Q: What does rev-vdW-DF2 give for a nanosheet of Bi$_2$Sb$_2$SeTe$_5$ in C2/m (2-layer stack)?
A: The electron affinity χ is 4.78 eV.

Task: estimate the PBEsol result for H$_4$Na$_2$Pd in I4/mmm.
Answer: volume per atom 12.9 Å^3/atom

Task: estimate the PBE result for B19 Mg$_{0.5}$Cd$_{0.5}$.
Answer: unit-cell parameter a 5.037 Å, b lattice parameter 3.300 Å, lattice parameter c 5.212 Å, mass per unit volume 5.241 g/cc, average nearest-neighbor distance ⟨d$_{NN}$⟩ 3.076 Å and separation of the closest pair of atoms 3.076 Å
In experiments on MgCd (Pmma), a = 5.005, b = 3.227, c = 5.277 Å (diffraction, on the paper's own axes).

Task: estimate the r2SCAN+rVV10 result for Co2Ni2Cu in R-3m.
Answer: total magnetic moment per atom 1.01 μ_B/atom

Task: estimate the PBE result for the (100) CGe$_5$ surface in Imm2 (film thickness 7.6 Å).
Answer: surface energy per unit area 0.84 J m⁻²

Task: estimate the WC result for Fe (iron) in Fm-3m (remark: doubtful).
Answer: density of states within about 0.4 eV of the Fermi energy 1.625 states/eV per atom

Q: What does PBE give for a neutral C-on-Al antisite in antiperovskite Sc3AlC in Pm-3m (40-atom cell)?
A: The density of states within about 0.4 eV of the Fermi energy is 0.345 states/eV per atom.

Task: estimate the PBE result for GeO$_7$PSn$_3$ in Pmm2 (pair arrangement: intermediate).
Answer: unit-cell parameter a 6.471 Å, b lattice parameter 6.693 Å, lattice parameter c 7.546 Å and minimum P–P separation 3.360 Å

Task: estimate the PBE result for the (010) MnP-type nickel monosilicide surface (film thickness 8.5 Å).
Answer: WF 4.82 eV
As measured, NiSi (Pnma) has a work function of 4.82 eV.

Q: What does MACE-MPA-0+D3(BJ) (machine-learned potential) give for Ga$_2$N$_{12}$Sc$_9$Y in C2/m?
A: The shear modulus (VRH average) is 139.1 GPa, the Young's modulus (Voigt–Reuss–Hill average) is 341.2 GPa, the largest normal-mode wavenumber at the simulation cell's Brillouin-zone center is 678.5 cm-1, the mixing enthalpy with respect to Cmmm YSc$_3$N$_4$ and Cmmm GaSc$_3$N$_4$ is 17.48 meV atom⁻¹, the Poisson's ratio (Voigt–Reuss–Hill average) is 0.226 and the aggregate compressional wave velocity V$_P$ is 8.919 km/s.

Task: estimate the PBEsol result for Si8GeCSn6 in Amm2 (remark: doubtful: it includes the strain energy of another functional's geometry).
Answer: mixing enthalpy with respect to Pmm2 Si$_4$GeSn$_3$ and Pmm2 Si$_4$CSn$_3$ -7.474 meV atom⁻¹

Q: What does MS2 give for a chlorine-on-selenium substitution in antifluorite lithium selenide (sublattice concentration 1/16) (remark: doubtful: it includes the strain energy of another functional's geometry)?
A: The energy of substitution is 1.54 eV.

Q: What does PBEsol give for a silicon-on-phosphorus substitution in PdP$_2$ (palladium diphosphide) in C2/c (6.25% Si doping)?
A: The unit-cell parameter a is 6.774 Å, the b lattice parameter is 5.877 Å, the lattice parameter c is 5.881 Å, the ⟨d$_{NN}$⟩ (dopant site, 4-fold coordination) is 2.309 Å and the atomic volume change ΔΩ/Ω$_0$ is -0.121 %.

Task: estimate the PBEsol result for AsClMg$_2$ in P3m1 (with -1.2% equibiaxial strain parallel to (0001) in the ordered crystal's frame).
Answer: calculated max. energy gap near E$_F$ 1.066 eV and calculated energy gap between occupied and unoccupied states 1.066 eV

Q: What does LDA give for a nanosheet of Bi$_3$SbTe$_6$ in Pm (1L) (remark: doubtful: it includes the strain energy of another functional's geometry)?
A: The E$_f$ is -0.11 eV atom⁻¹.

Q: What does r2SCAN+rVV10 give for a magnesium-on-sodium substitution in Na$_2$OSb$_2$Ti$_2$ in I4/mmm (sublattice concentration 1/10)?
A: The density of states within about 0.4 eV of the Fermi energy is 0.441 states/eV per atom.

Task: estimate the PBEsol result for PtVSi in P63/mmc.
Answer: volume per atom 13.6 Å^3/atom

Q: What does rev-vdW-DF2 give for the (11-20) AlInPSb surface in R3m (film thickness 10.5 Å)?
A: The electron affinity χ is 4.53 eV.

Task: estimate the PBE result for 3C-silver (remark: doubtful: the k-mesh, or the interpolation on it, may be too coarse).
Answer: density of states within about 0.4 eV of the Fermi energy 0.315 states/eV per atom

Q: What does HSE06@PBE give for sphalerite-type cadmium selenide?
A: The calculated lowest direct bandgap is 1.252 eV.
Experiment gives CdSe (F-43m) a band gap of 1.7 eV (zincblende, 300 K).

Task: estimate the PBEsol result for ordered Hg$_{0.4}$Zn$_{0.6}$S in R3m.
Answer: reciprocal of the direction-averaged inverse hole effective mass 0.219 m0

Task: estimate the PBEsol result for a neutral N vacancy (site 1 of 3) in Ga5AlN6 in P31m (36-atom cell, from the pure elements).
Answer: ΔE$_f$ 4.00 eV

Q: What does PBE give for a nanosheet of HfSe$_4$Ta?
A: The unit-cell parameter a is 3.621 Å, the b lattice parameter is 6.298 Å, the average nearest-neighbor distance ⟨d$_{NN}$⟩ is 2.630 Å, the height difference Δz between the highest and lowest atoms is 3.257 Å and the average bond length from Hf to its 6 closest atoms is 2.673 Å.

Task: estimate the r2SCAN result for a nanosheet of HfPtSSe$_3$ in Pm (2-layer stack).
Answer: reciprocal of the direction-averaged inverse hole effective mass 0.584 m0

Q: What does PBE give for CdCoFeO$_{24}$P$_6$Sb$_2$ in R3?
A: The E$_f$ is -1.82 eV atom⁻¹.

Q: What does PBEsol give for a cobalt-on-silicon substitution (next to 1 Si and 3 Sn) in CSi$_3$Sn$_2$ in P3m1 (sublattice concentration 1/12)?
A: The density of states within about 0.4 eV of the Fermi energy is 0.285 states/eV per atom.

Task: estimate the PBE+D3(BJ) result for a nanosheet of BiLuOS$_2$ in P4/nmm (2-layer stack).
Answer: calculated energy gap 0.59 eV

Task: estimate the r2SCAN+D3(BJ) result for a (100)-oriented surface of umangite (Cu$_3$Se$_2$) (film thickness 9.4 Å) (remark: doubtful: it includes the strain energy of another functional's geometry).
Answer: surface energy per unit area 1.38 J m⁻²

Q: What does PBEsol give for the (010) surface of GeSiO4 in Pc (21.2 Å film)?
A: The electron affinity χ is 4.98 eV.

Q: What does LDA give for calcite-type scandium borate?
A: The E$_f$ is -3.40 eV atom⁻¹.

Q: What does PET-OMat-S (machine-learned potential) give for C$_4$Hf$_2$MoTi in C2/m?
A: The lowest zone-centre optic mode frequency (negative when imaginary) is 129.3 cm-1.

Task: estimate the WC result for a neutral oxygen vacancy (next to 2 Ti) in BaTiO$_3$ (barium titanate) in Pm (30-atom supercell at -1% equibiaxial strain parallel to (001), pure elements as reservoirs) (remark: doubtful: it includes the strain energy of another functional's geometry).
Answer: ΔE$_f$ 5.75 eV